Calculated properties

Calculations on CuO (cupric oxide) (P4_2/m) with r2SCAN+U yield a G of 45 GPa and an elastic modulus (E) of 125 GPa. When CuO (C2/c) is measured, the shear modulus is 47 GPa (polycrystal, measured elastic data extrapolated to full density) and the Young's modulus is 125 GPa (polycrystal, measured elastic data extrapolated to full density). With AFQMC on cohesion (against r2SCAN+rVV10), we obtain for MgAl2Se4 (P-42m) a change in cohesive energy on going from DFT to auxiliary-field QMC of -0.09 eV/atom. Calculations on TiNiYS5 (R3) with r2SCAN+rVV10 yield a density of 3.61 g/cc, an energy relative to competing phases of 86 meV/atom, an E_coh of 5.09 eV/atom and a density of states at the Fermi energy of 0.11 per eV per atom. Calculations on Co3La4IO14 (P1) with r2SCAN+U yield a mean atomic volume of 13.3 Å³/atom. With r2SCAN+rVV10, we obtain for Pb2FeSb (P-1) an enthalpy of formation of 0.03 eV/atom. With DFT-r2SCAN, we obtain for ZrNb3Cr2Mn6 (Cm) a calculated E_g of 0.00 eV. With DFT-r2SCAN, we obtain for YFeIr (Cmcm) a G of 61 GPa and an elastic modulus (E) of 160 GPa. Calculations on ScGaO2 (R3m) with DFT-r2SCAN yield a magnetization M of 0.00 μB/atom. Calculations on Fe3Mn3Cr2Ti3Zr (P3m1) with DFT-r2SCAN yield a calculated E_g of 0.00 eV. With r2SCAN+U, we obtain for BeMnCrO4 (P21/c) an enthalpy of formation of -2.45 eV/atom. With r2SCAN+U, we obtain for VSr2O4 (I4/mmm) a G of 78 GPa and an elastic modulus (E) of 196 GPa. Calculations on CsAu (cesium auride) (P6_3/mmc) with DFT-r2SCAN yield a density of 4.57 g/cc, an energy relative to competing phases of 130 meV/atom and an E_coh of 2.28 eV/atom. In the lab, CsAu (CsCl type, Pm-3m) shows a density of 7.065 g/cm³. With DFT-r2SCAN, we obtain for HfBa2Se4 (Cmce) (spin polarization neglected) a mean atomic volume of 31.3 Å³/atom. With DFT-PBEsol, we obtain for Sn3Pd13Ni4 (P4/mmm) a G of 64 GPa and an elastic modulus (E) of 172 GPa. With DFT-r2SCAN, we obtain for TaCO4 (P4_2/mnm) a mean atomic volume of 13.4 Å³/atom. With r2SCAN+U, we obtain for MnF3 (manganese(III) fluoride) (I4_1/a) a mean atomic volume of 17.5 Å³/atom. In the lab, MnF3 (C2/c) shows a volume of 12.55 Å³/atom (diffraction).